DFT results

The (110) surface of CdO (No. 216) (10.7 Å thin film) was studied in PBEsol, where its electron affinity (EA) equals 5.4 eV.

The (001) surface of monoclinic HfO2 (No. 14) (7.9 Å thin film) was studied in LDA, where its electron affinity (EA) equals 3.3 eV. Experiment gives HfO2 (phase not stated) an electron affinity of 2.5 eV.

Within PBEsol, the (11-20) surface of ordered In0.5Ga0.5N (No. 156) (8.4 Å thin film) is found to have an electron affinity (EA) of 4.7 eV.

A 2D sheet of ordered GeSe0.75S0.25 was studied in LDA+SOC, where its electron affinity (EA) equals 3.7 eV.

The (10-10) surface of w-BN (No. 186) (11.0 Å thin film) was studied in PBE, where its electron affinity (EA) equals 2.6 eV. As measured, BN (cubic, F-43m) has an electron affinity of -0.3 eV.

The (11-20) surface of ordered In0.4Ga0.6P (No. 160) (7.9 Å thin film) was studied in LDA, where its electron affinity (EA) equals 4.2 eV.

A 2D sheet of ordered In0.5Ga0.5Se (No. 186) (4L) was studied in HSE06@PBE (remark: doubtful), where its electron affinity (EA) equals 4.8 eV.

The (110) surface of cubic CdTe (No. 216) (11.3 Å thin film) was studied in LDA, where its electron affinity (EA) equals 4.1 eV. In experiments on CdTe (F-43m), the electron affinity is 4.2 eV.

A 2D sheet of Bi2Te3 (No. 166) (3L) was studied in LDA, where its electron affinity (EA) equals 4.8 eV. Experimentally, Bi2Te3 (R-3m) has an electron affinity of 5.2 eV.

The (11-20) surface of ZnCd2STe2 (No. 156) (4.3 Å thin film) was studied in HSE06@PBE, where its electron affinity (EA) equals 3.1 eV.

The (11-20) surface of wurtzite InN (P63mc) (7.0 Å film) was studied in LDA, where its electron affinity (EA) equals 5.1 eV. Measurements on InN (P63mc) find an electron affinity of 5.8 eV (approximate).

The (0001) surface of β-Si3N4 (P63/m) (4.4 Å film) was studied in BLYP, where its electron affinity (EA) equals 4.3 eV. In the lab, Si3N4 (amorphous) shows an electron affinity of 2.1 eV.

A 2D sheet of ScYCl6 (No. 146) (layer count 1) was studied in HSE06, where its electron affinity (EA) equals 3.5 eV.

Within PBE, the (010) surface of ordered ZnS0.5Se0.5 (No. 8) (5.8 Å thin film) is found to have an electron affinity (EA) of 3.3 eV.

The (100) surface of Te5Se (No. 3) (17.4 Å thin film) was studied in rSCAN, where its electron affinity (EA) equals 4.7 eV.

A 2D sheet of 1T-PtSe2 (No. 164) (2L) was studied in r2SCAN, where its electron affinity (EA) equals 4.6 eV.

Within PBEsol, the (11-20) surface of In3PAsSb (P3m1) (8.7 Å film) is found to have an electron affinity (EA) of 4.0 eV.

The (010) surface of shcherbinaite (V2O5) (11.5 Å thin film) was studied in PBE, where its electron affinity (EA) equals 5.4 eV. Measurements on V2O5 (Pmmn) find an electron affinity of 6.46 eV.

A 2D sheet of α-GeS (4L) was studied in rev-vdW-DF2, where its electron affinity (EA) equals 3.8 eV. In experiments on GeS (Pnma), the electron affinity is 4.11 eV (photoemission ionisation energy minus band gap).

Within LDA, a 2D sheet of SnZnS2 (No. 160) (4L) (remark: doubtful) is found to have an electron affinity (EA) of 4.6 eV.

A 2D sheet of ZrHf2S6 was studied in PBEsol, where its electron affinity (EA) equals 5.3 eV.

Within PBE, the (11-20) surface of AlGaN2 (P3m1) (4.8 Å film) is found to have an electron affinity (EA) of 3.9 eV.

The (010) surface of ZnCd2Te3 (No. 44) (6.7 Å thin film) was studied in optB88-vdW, where its electron affinity (EA) equals 3.6 eV.

The (11-20) surface of Al2GaAs2P (No. 156) (7.9 Å thin film) was studied in LAK, where its electron affinity (EA) equals 3.9 eV.

The (001) surface of HfGeO4 (I41/a) (10.6 Å film) was studied in revPBE, where its electron affinity (EA) equals 3.8 eV.

The (11-20) surface of InBPAs (No. 156) (3.7 Å thin film) was studied in vdW-DF-C09, where its electron affinity (EA) equals 4.3 eV.

Within PBEsol, the (11-20) surface of Ga3AlP3As (R3m) (5.8 Å film) is found to have an electron affinity (EA) of 5.1 eV.

The (11-20) surface of ScInCu2O4 (No. 164) (4.9 Å thin film) was studied in LDA, where its electron affinity (EA) equals 4.1 eV.

Within HSE06, the (010) surface of ordered In0.8Ga0.2As0.4Sb0.6 (No. 8) (4.4 Å thin film) is found to have an electron affinity (EA) of 3.5 eV.

A 2D sheet of ordered Hf0.5Zr0.5SnS4 (No. 6) (2L) was studied in LDA, where its electron affinity (EA) equals 5.7 eV.

The (100) surface of rutile TiO2 (P42/mnm) (6.9 Å film) was studied in PW91, where its electron affinity (EA) equals 5.7 eV. Experimentally, TiO2 (rutile, P42/mnm) has an electron affinity of 3.9 eV (approximate).

A 2D sheet of ordered GeS0.25Se0.5Te0.25 was studied in PBEsol, where its electron affinity (EA) equals 3.4 eV.